DFT results

Sr2TiHfO6 [P4/mmm] by DFT (LDA) (remark: doubtful: it includes the strain energy of another functional's geometry) => formation energy from the elements -3.63 eV/atom
In2B2N3P [Cm] by PET-MAD-S 1.6 (machine-learned potential) => V/N 12.2 A^3/atom
B1 LiCl, +1.5% (110) biaxial strain by PBE+D4 => V/N 17.0 A^3/atom; vs experiment: unstrained LiCl (Fm-3m): volume 17.00 Å³/atom (diffraction)
CoCu [P-6m2] by SevenNet-l3i5 (machine-learned potential) (remark: without LO-TO splitting) => highest Γ-point phonon frequency 294 1/cm